Calculated properties

Q: What does GGA-PBEsol give for cubic PdAg (Fd-3m, cubic)?
A: The volume is 15.5 Å³ per atom.

Task: estimate the MACE-MPA-0 (machine-learned potential) result for cubic Fe6PtPd (Fm-3m, cubic) (uniaxial strain ∥ [001]: +1.5%).
Answer: volume 13.1 Å³ per atom

Task: estimate the PET-OMat-S (machine-learned potential) result for post-perovskite Fe2O3 (Cmcm) (+2.4% biaxial strain in the (010) plane).
Answer: volume 10.2 Å³ per atom
In experiments on unstrained Fe2O3 (R-3c), the volume is 10.04 Å³/atom (diffraction).

Task: estimate the revTPSS result for trigonal NaCrS2 (P-3m1, trigonal).
Answer: volume 17.9 Å³ per atom
When NaCrS2 (R-3m) is measured, the volume is 17.77 Å³/atom (300 K, diffraction).

Task: estimate the HSEsol result for rhombohedral Cu6Si (R-3m, rhombohedral).
Answer: volume 11.6 Å³ per atom

Q: What does PET-OMat-S (machine-learned potential) give for tetragonal LaFeGa5 (P4/mmm, tetragonal) (remark: not the ground state)?
A: The volume is 19.1 Å³ per atom.

Q: What does HSE06 hybrid DFT give for rhombohedral TlLaIn2Cl6 (R3, rhombohedral)?
A: The volume is 37.3 Å³ per atom.

Q: What does GGA-PBEsol give for BaAu2O2 (I41/amd)?
A: The volume is 18.6 Å³ per atom.

Q: What does GGA-PBEsol give for rhombohedral Sn3Si3C8 (R3m, rhombohedral) (under 6 GPa)?
A: The volume is 11.7 Å³ per atom.

Q: What does rev-vdW-DF2 give for trigonal MoW3S7Se (P3m1, trigonal)?
A: The volume is 18.3 Å³ per atom.

Task: estimate the rev-vdW-DF2 result for rhombohedral P8S9 (R-3m, rhombohedral).
Answer: volume 18.3 Å³ per atom

Task: estimate the PET-OMat-S (machine-learned potential) result for hexagonal TiCo6Ge6 (P6/mmm, hexagonal).
Answer: volume 13.0 Å³ per atom